Experimentally, unstrained C5H3I2N (Fmm2) has a volume of 16.30 Å³/atom (148 K, diffraction). Within r2SCAN+D3(BJ), C5H3I2N (Fmm2) (+0.75% uniaxial strain along [100]) is found to have a V/N of 16.2 Å3/atom.